{"formula": "Heusler InMnNi₂", "xc": "DFT (r2SCAN)", "max. atomic moment [Bohr magnetons]": 3.85, "saturation magnetisation μ_0M_s [T]": 1.03, "modulus of the electron spin polarization P(EF) [%]": 58, "energy advantage of parallel spin alignment over the best alternative arrangement [meV per magnetic atom]": 31, "measured": "ordered moment = 3.7 μB (for Mn, 15 K, XMCD), saturation moment per atom = 1.1 μB (powder, ground-state spontaneous magnetisation)"}
{"formula": "Co₄Fe₅Ge", "sg": "R3̄m, No. 166", "xc": "DFT (r2SCAN)", "max. atomic moment [Bohr magnetons]": 2.98, "saturation magnetisation μ_0M_s [T]": 2.04, "modulus of the electron spin polarization P(EF) [%]": 41, "energy advantage of parallel spin alignment over the best alternative arrangement [meV per magnetic atom]": 51}
{"formula": "RhSc₆Te₂", "sg": "P6̄2m, No. 189", "xc": "DFT (r2SCAN)", "remark": "the magnetic order is undecided", "max. atomic moment [Bohr magnetons]": 0.10, "saturation magnetisation μ_0M_s [T]": 0.06, "modulus of the electron spin polarization P(EF) [%]": 14, "energy advantage of parallel spin alignment over the best alternative arrangement [meV per magnetic atom]": 2}
{"formula": "CoFe₂B₂", "sg": "P4/mbm, No. 127", "xc": "DFT (r2SCAN)", "max. atomic moment [Bohr magnetons]": 2.35, "saturation magnetisation μ_0M_s [T]": 1.68, "modulus of the electron spin polarization P(EF) [%]": 45, "energy advantage of parallel spin alignment over the best alternative arrangement [meV per magnetic atom]": 116}
{"formula": "GaCo₂Fe₈", "sg": "C2/m, No. 12", "xc": "DFT (r2SCAN)", "max. atomic moment [Bohr magnetons]": 2.84, "saturation magnetisation μ_0M_s [T]": 2.24, "modulus of the electron spin polarization P(EF) [%]": 32, "energy advantage of parallel spin alignment over the best alternative arrangement [meV per magnetic atom]": 78}
{"formula": "TiLuSi", "sg": "P4/nmm, No. 129", "xc": "DFT (r2SCAN)", "max. atomic moment [Bohr magnetons]": 0.65, "saturation magnetisation μ_0M_s [T]": 0.10, "modulus of the electron spin polarization P(EF) [%]": 33, "energy advantage of parallel spin alignment over the best alternative arrangement [meV per magnetic atom]": 14}
{"formula": "Hf₄N₃", "sg": "R3m, No. 160", "xc": "DFT-PBEsol", "remark": "the magnetic order is undecided", "max. atomic moment [Bohr magnetons]": 0.08, "saturation magnetisation μ_0M_s [T]": 0.08, "modulus of the electron spin polarization P(EF) [%]": 32}
{"formula": "AlFe₃Zr₂", "sg": "P6₃/mmc, No. 194", "xc": "r²SCAN+rVV10", "max. atomic moment [Bohr magnetons]": 2.30, "saturation magnetisation μ_0M_s [T]": 0.00, "modulus of the electron spin polarization P(EF) [%]": 0.00, "energy advantage of parallel spin alignment over the best alternative arrangement [meV per magnetic atom]": -14}
{"formula": "Ga₂Co₃Gd", "sg": "P6/mmm, No. 191", "xc": "DFT (r2SCAN)", "remark": "the magnetic order is undecided", "max. atomic moment [Bohr magnetons]": 7.22, "saturation magnetisation μ_0M_s [T]": 0.51, "modulus of the electron spin polarization P(EF) [%]": 31, "energy advantage of parallel spin alignment over the best alternative arrangement [meV per magnetic atom]": -42}
{"formula": "Ru₃Ba₆O₁₄", "sg": "P3, No. 143", "xc": "DFT (r2SCAN)", "max. atomic moment [Bohr magnetons]": 1.55, "saturation magnetisation μ_0M_s [T]": 0.00, "modulus of the electron spin polarization P(EF) [%]": 100, "energy advantage of parallel spin alignment over the best alternative arrangement [meV per magnetic atom]": -6}
{"formula": "MgSc₄", "sg": "C2/m, No. 12", "xc": "r²SCAN+rVV10", "remark": "the magnetic order is undecided", "max. atomic moment [Bohr magnetons]": 0.56, "saturation magnetisation μ_0M_s [T]": 0.00, "modulus of the electron spin polarization P(EF) [%]": 0.00, "energy advantage of parallel spin alignment over the best alternative arrangement [meV per magnetic atom]": -2}
{"formula": "ZrSc₂", "sg": "C2/m, No. 12", "xc": "r²SCAN+rVV10", "remark": "the magnetic order is undecided", "max. atomic moment [Bohr magnetons]": 0.23, "saturation magnetisation μ_0M_s [T]": 0.10, "modulus of the electron spin polarization P(EF) [%]": 29, "energy advantage of parallel spin alignment over the best alternative arrangement [meV per magnetic atom]": 1}
{"formula": "AlPb₇Li₈K₈F₄₈", "sg": "C2, No. 5", "xc": "PBE0", "remark": "the magnetic order is undecided", "max. atomic moment [Bohr magnetons]": 0.48, "saturation magnetisation μ_0M_s [T]": 0.01}
{"formula": "InPdGd", "sg": "P6̄2m, No. 189", "xc": "DFT (r2SCAN)", "max. atomic moment [Bohr magnetons]": 7.14, "saturation magnetisation μ_0M_s [T]": 1.31, "modulus of the electron spin polarization P(EF) [%]": 11, "energy advantage of parallel spin alignment over the best alternative arrangement [meV per magnetic atom]": 7}
{"formula": "GaFe₄Mn", "sg": "P3m1, No. 156", "xc": "DFT (r2SCAN)", "max. atomic moment [Bohr magnetons]": 2.65, "saturation magnetisation μ_0M_s [T]": 2.00, "modulus of the electron spin polarization P(EF) [%]": 6, "energy advantage of parallel spin alignment over the best alternative arrangement [meV per magnetic atom]": 40}
{"formula": "ZnMnSi2O6", "sg": "P21/c", "xc": "r²SCANh", "max. atomic moment [Bohr magnetons]": 4.14, "saturation magnetisation μ_0M_s [T]": 0.00, "energy advantage of parallel spin alignment over the best alternative arrangement [meV per magnetic atom]": -1}
{"formula": "TaRuO₄", "sg": "Cmmm, No. 65", "xc": "DFT (r2SCAN)", "remark": "the magnetic order is undecided", "max. atomic moment [Bohr magnetons]": 0.67, "saturation magnetisation μ_0M_s [T]": 0.18, "modulus of the electron spin polarization P(EF) [%]": 80, "energy advantage of parallel spin alignment over the best alternative arrangement [meV per magnetic atom]": 1}
{"formula": "CrAl₁₅Y₁₆O₄₈", "sg": "P1̄, No. 2", "xc": "r²SCAN0", "remark": "the magnetic order is undecided", "max. atomic moment [Bohr magnetons]": 2.41, "saturation magnetisation μ_0M_s [T]": 0.04}
{"formula": "Rh₇Mn₆La₂CaO₂₄", "sg": "R3̄, No. 148", "xc": "hybrid DFT (HSE06)", "remark": "the magnetic order is undecided", "max. atomic moment [Bohr magnetons]": 3.30, "saturation magnetisation μ_0M_s [T]": 0.03, "energy advantage of parallel spin alignment over the best alternative arrangement [meV per magnetic atom]": -8}
{"formula": "TaTiC", "sg": "P3m1, No. 156", "xc": "DFT (r2SCAN)", "max. atomic moment [Bohr magnetons]": 0.14, "saturation magnetisation μ_0M_s [T]": 0.15, "modulus of the electron spin polarization P(EF) [%]": 36}
{"formula": "Mo₂VO₆", "sg": "Pmn2₁, No. 31", "xc": "r²SCAN+U", "max. atomic moment [Bohr magnetons]": 1.10, "saturation magnetisation μ_0M_s [T]": 0.59, "modulus of the electron spin polarization P(EF) [%]": 100}
{"formula": "VMgO₃", "sg": "Cmcm, No. 63", "xc": "hybrid DFT (HSE06)", "remark": "the magnetic order is undecided", "max. atomic moment [Bohr magnetons]": 0.71, "saturation magnetisation μ_0M_s [T]": 0.00, "energy advantage of parallel spin alignment over the best alternative arrangement [meV per magnetic atom]": -1}
{"formula": "Co₃Ti₂Zr", "sg": "P4/mmm, No. 123", "xc": "DFT (r2SCAN)", "max. atomic moment [Bohr magnetons]": 1.43, "saturation magnetisation μ_0M_s [T]": 0.38, "modulus of the electron spin polarization P(EF) [%]": 62, "energy advantage of parallel spin alignment over the best alternative arrangement [meV per magnetic atom]": 14}
{"formula": "Ca16YZr15O48", "sg": "P-1", "xc": "r²SCAN0", "max. atomic moment [Bohr magnetons]": 0.40, "saturation magnetisation μ_0M_s [T]": 0.01}
{"formula": "V₂CuTe₄", "sg": "C2/m, No. 12", "xc": "r²SCAN+rVV10", "remark": "the magnetic order is undecided", "max. atomic moment [Bohr magnetons]": 1.96, "saturation magnetisation μ_0M_s [T]": 0.27, "modulus of the electron spin polarization P(EF) [%]": 14, "energy advantage of parallel spin alignment over the best alternative arrangement [meV per magnetic atom]": 4}
{"formula": "Ca₇GeRu₁₆O₄₈", "sg": "Cm, No. 8", "xc": "DFT-PBEsol", "max. atomic moment [Bohr magnetons]": 0.94, "saturation magnetisation μ_0M_s [T]": 0.00}
{"formula": "NaLi2CrO4", "sg": "I-42m", "xc": "r²SCAN+U", "remark": "the magnetic order is undecided", "max. atomic moment [Bohr magnetons]": 0.80, "saturation magnetisation μ_0M_s [T]": 0.00, "energy advantage of parallel spin alignment over the best alternative arrangement [meV per magnetic atom]": -1}
{"formula": "Cu₃Ni₇", "sg": "R3̄m, No. 166", "xc": "DFT-PBEsol", "remark": "the magnetic order is undecided", "max. atomic moment [Bohr magnetons]": 0.68, "saturation magnetisation μ_0M_s [T]": 0.00, "modulus of the electron spin polarization P(EF) [%]": 0.00, "energy advantage of parallel spin alignment over the best alternative arrangement [meV per magnetic atom]": -1, "measured": "Cu0.3Ni0.7 (alloy): saturation magnetisation = 0.17 T (150 K, 23.4 nm thick film, at 4.5 kOe, polarized neutron reflectometry)"}
{"formula": "TcBi₁₇Y₆O₃₆", "sg": "P1, No. 1", "xc": "HSEsol", "remark": "the magnetic order is undecided", "max. atomic moment [Bohr magnetons]": 2.17, "saturation magnetisation μ_0M_s [T]": 0.05}
{"formula": "MoTi₇Zn₈N₁₆", "sg": "P1, No. 1", "xc": "r²SCANh", "max. atomic moment [Bohr magnetons]": 0.88, "saturation magnetisation μ_0M_s [T]": 0.00, "energy advantage of parallel spin alignment over the best alternative arrangement [meV per magnetic atom]": -1}
{"formula": "BiTi₂Zr", "sg": "Cmcm, No. 63", "xc": "DFT (r2SCAN)", "max. atomic moment [Bohr magnetons]": 1.10, "saturation magnetisation μ_0M_s [T]": 0.00, "modulus of the electron spin polarization P(EF) [%]": 0.00, "energy advantage of parallel spin alignment over the best alternative arrangement [meV per magnetic atom]": -62}
{"formula": "cubic perovskite Rh₃YB", "xc": "DFT (r2SCAN)", "remark": "the magnetic order is undecided", "max. atomic moment [Bohr magnetons]": 0.19, "saturation magnetisation μ_0M_s [T]": 0.09, "modulus of the electron spin polarization P(EF) [%]": 3, "energy advantage of parallel spin alignment over the best alternative arrangement [meV per magnetic atom]": 2}